Calculated properties

Cs₂HfCl₅I (I4mm) by PET-OMat-S+D3(BJ) (machine-learned potential) => c44 7.76 GPa, ω_max(Γ) of the simulation cell 311.6 1/cm, Poisson's ratio (Hill) 0.283, longitudinal acoustic velocity (polycrystalline average) 2.197 km/s, speed of sound (shear waves, polycrystal) 1.208 km/s, elastic-constant Debye temperature TD 123.7 K
Li2BaCd2Ge2 (R-3m) by PET-MAD-S 1.6 (machine-learned potential) => c44 24.66 GPa, Poisson's ratio (Hill) 0.178, longitudinal acoustic velocity (polycrystalline average) 3.880 km/s, speed of sound (shear waves, polycrystal) 2.429 km/s, elastic-constant Debye temperature TD 279.7 K
V₄MnAl (P4/mmm) by PET-OMat-S (machine-learned potential) => c44 72.52 GPa, Poisson's ratio (Hill) 0.347, longitudinal acoustic velocity (polycrystalline average) 6.488 km/s, speed of sound (shear waves, polycrystal) 3.143 km/s, elastic-constant Debye temperature TD 444.2 K
NaCl-type neptunium monosulfide by PBEsol => c44 23.54 GPa, largest on-site spin moment 3.268 μ_B, Poisson's ratio (Hill) 0.281, longitudinal acoustic velocity (polycrystalline average) 4.002 km/s, speed of sound (shear waves, polycrystal) 2.211 km/s, elastic-constant Debye temperature TD 270.8 K [measured: ordered moment 0.7 μB (for Np)]
VTlF₂ (R3̄m) by CHGNet 0.3.0 (machine-learned potential) => c44 0.48 GPa, Poisson's ratio (Hill) 0.355
V₂Nb₂C₃Si (P3m1) by PET-OMat-S (machine-learned potential) => c44 166.0 GPa, Poisson's ratio (Hill) 0.244
La₅As₄Bi (I4/mmm) by PET-OMat-S (machine-learned potential) => c44 21.89 GPa, Poisson's ratio (Hill) 0.270, longitudinal acoustic velocity (polycrystalline average) 4.019 km/s, speed of sound (shear waves, polycrystal) 2.257 km/s, elastic-constant Debye temperature TD 237.6 K
TiTe₄ (P4/mcc) by PET-OMat-S (machine-learned potential) => c44 14.86 GPa, Poisson's ratio (Hill) 0.220, longitudinal acoustic velocity (polycrystalline average) 3.020 km/s, speed of sound (shear waves, polycrystal) 1.809 km/s, elastic-constant Debye temperature TD 192.8 K
BaLaAsSe (R3m) by HSE06 => c44 37.12 GPa, Poisson's ratio (Hill) 0.246, longitudinal acoustic velocity (polycrystalline average) 4.115 km/s, speed of sound (shear waves, polycrystal) 2.389 km/s, elastic-constant Debye temperature TD 246.3 K
Ti2W5C3N4 (P3m1) by SevenNet-0 (machine-learned potential) => c44 37.23 GPa, Poisson's ratio (Hill) 0.396
Ir₄Pt₅ (I4/mmm) by MACE-MPA-0 (machine-learned potential) => c44 121.9 GPa, Poisson's ratio (Hill) 0.344, longitudinal acoustic velocity (polycrystalline average) 4.525 km/s, speed of sound (shear waves, polycrystal) 2.209 km/s, elastic-constant Debye temperature TD 299.2 K
K₂AlF₆ (P3̄m1) by PET-MAD-S 1.6 (machine-learned potential) => c44 15.57 GPa, Poisson's ratio (Hill) 0.300, longitudinal acoustic velocity (polycrystalline average) 4.445 km/s, speed of sound (shear waves, polycrystal) 2.374 km/s, elastic-constant Debye temperature TD 330.2 K